Computed values

DFT-LDA predicts that La3TiAl2O9 (Cmmm) (+1.6% biaxial strain in the (001) plane) has a net magnetization of 0.05 Bohr magnetons per atom. MACE-MPA-0 (machine-learned potential) predicts that Cd2SSe (P3m1) (-4.5% biaxial strain in the (0001) plane, other dimensions held) has an energy difference ΔE with respect to the unstrained lattice of 39.39 meV/atom and a half-trace of the in-plane stress tensor (compression negative) of -5.465 GPa. DFT-LDA gives ditantalum pentoxide (Pbam) (+2.4% biaxial strain in the (010) plane) an effective mass of electrons of 0.67 m₀. PBE+D3(BJ) predicts that rocksalt silver monochloride (-1% biaxial strain in the (111) plane) has an energy difference ΔE with respect to the unstrained lattice of 0.195 meV/atom and a half-trace of the in-plane stress tensor (compression negative) of -0.199 GPa. GGA-PBE predicts that N4Nb2TaZr (P3m1) (-2.4% biaxial strain in the (0001) plane) has a N(E) within ~0.2 eV of E_F of 0.194 states/eV per atom. DFT-LDA gives Al2PAs (P3m1) (+2% biaxial strain in the (0001) plane, other dimensions held) a lowest optical-branch frequency at the BZ center (negative for an imaginary mode) of 50.29 cm-1, a mean high-frequency relative permittivity of 9.024 and a static refractive index n(0) averaged over directions of 3.004. PBE0@PBE predicts that S7SeSn4 (P3m1) has a calculated direct gap E_g,dir of 2.656 eV. GGA-PBEsol gives In3GaAl2P6 (P3m1) an enthalpy of formation of -0.33 eV per atom. optB88-vdW gives BeP2Si (P-6m2) a N(E) within ~0.2 eV of E_F of 0.481 states/eV per atom and a mean Fermi speed of 6.246 10⁵ m/s. HSE predicts that K5ClBr4 (I4/mmm) has a calculated direct gap E_g,dir of 5.550 eV. GGA-PBE gives MgCuSn (F-43m) a N(E) within ~0.2 eV of E_F of 0.349 states/eV per atom, a mean Fermi speed of 9.880 10⁵ m/s, a G_VRH of 34.77 GPa, a polycrystalline Young's modulus (Hill) of 88.22 GPa, an elastic stiffness constant C11 of 107.0 GPa and an elastic stiffness constant C12 of 41.81 GPa. WC gives BrClK2 (C2/m) a calculated direct gap E_g,dir of 4.613 eV. r2SCAN+D3(BJ) gives AlCuO6Ti2 (R3) (+2.4% biaxial strain in the (0001) plane) (remark: doubtful) a static dielectric constant of 29.5. GGA-PBE gives BaHfAl4 (F-43m) (-1% biaxial strain in the (111) plane) a N(E) within ~0.2 eV of E_F of 0.720 states/eV per atom, an energy difference ΔE with respect to the unstrained lattice of 1.528 meV/atom and a half-trace of the in-plane stress tensor (compression negative) of -1.116 GPa. r²SCAN gives α-disodium molybdate (+0.5% uniaxial strain along [001]) an energy difference ΔE with respect to the unstrained lattice of 0.099 meV/atom and an axial stress under uniaxial loading (tensile positive) of 0.472 GPa. PET-OMat-S (machine-learned potential) predicts that C40 vanadium disilicide has a cell volume per atom of 12.8 Å³ per atom. When VSi2 (P6422) is measured, the volume is 12.82 Å³/atom (diffraction).